First-principles data

YHfSb (P4/nmm, tetragonal) by DFT (PBEsol) -> room-temperature resistivity 35.7 μΩ cm
TiP4 (C2/m, monoclinic) by DFT (r2SCAN) -> room-temperature resistivity 31.3 μΩ cm
TiNi2Ge (P63/mmc, hexagonal) by DFT (r2SCAN) -> room-temperature resistivity 40.0 μΩ cm
TiRu2Al3 (P4/mmm, tetragonal), fixed TiCo2Al3 cell by DFT (r2SCAN) -> room-temperature resistivity 14.0 μΩ cm
BaTaO3 (Pm-3m) by DFT (r2SCAN) -> room-temperature resistivity 10.1 μΩ cm
YAuSi (P-62m, hexagonal) by DFT (PBEsol) (remark: doubtful) -> room-temperature resistivity 96.8 μΩ cm
Sc4BS3 (Cmmm, orthorhombic) by DFT (r2SCAN) -> room-temperature resistivity 19.6 μΩ cm
Ti2HfC3 (Immm, orthorhombic) by DFT (PBEsol) -> room-temperature resistivity 15.8 μΩ cm
Mo3Co (Cmmm, orthorhombic) by DFT (r2SCAN) -> room-temperature resistivity 12.7 μΩ cm
Ta2ZnGa3 (R-3m) by DFT (PBEsol) -> room-temperature resistivity 16.9 μΩ cm
CaPd2Ga3 (P6/mmm) by DFT (PBEsol) -> room-temperature resistivity 22.9 μΩ cm
TaTi3C2N2 (I4/mmm, tetragonal) by DFT (r2SCAN) -> room-temperature resistivity 20.7 μΩ cm
ZrPd2Mg (P63/mmc, hexagonal) by DFT (r2SCAN) -> room-temperature resistivity 26.2 μΩ cm
ScZrNi4Ga2 (P-6m2, hexagonal) by DFT (PBEsol) -> room-temperature resistivity 26.9 μΩ cm
SrAg2Ge2 (I4/mmm, tetragonal), fixed SrNi2Ge2 cell by DFT (PBEsol) -> room-temperature resistivity 6.8 μΩ cm
MgTiPt6 (P4/mmm, tetragonal) by DFT (PBEsol) -> room-temperature resistivity 17.4 μΩ cm
ZrPd5Ga (P4/mmm, tetragonal) by DFT (PBEsol) -> room-temperature resistivity 6.4 μΩ cm
SrCaAu2 (Amm2) by DFT (r2SCAN) -> room-temperature resistivity 18.2 μΩ cm
ZrZnCu (P-6m2, hexagonal), fixed ZrAuCu cell by DFT (PBEsol) (remark: doubtful) -> room-temperature resistivity 48.2 μΩ cm
Al4SnSb (P4/mmm) by DFT (PBEsol) -> room-temperature resistivity 18.7 μΩ cm
Nb2TaMo3 (P4mm, tetragonal) by DFT (PBEsol) -> room-temperature resistivity 5.5 μΩ cm
AgZr4InC2 (P-6m2, hexagonal) by DFT (PBEsol) -> room-temperature resistivity 51.1 μΩ cm
PdRhIn2 (P4/mmm, tetragonal) by DFT (PBEsol) -> room-temperature resistivity 15.0 μΩ cm
alpha-Ti (P63/mmc, hexagonal), uniaxial [1-100] strain of -1.6% by DFT (PBEsol) -> room-temperature resistivity 49.0 μΩ cm [measured: unstrained Ti (P63/mmc): resistivity = 42 μΩ cm (293 K, handbook value)]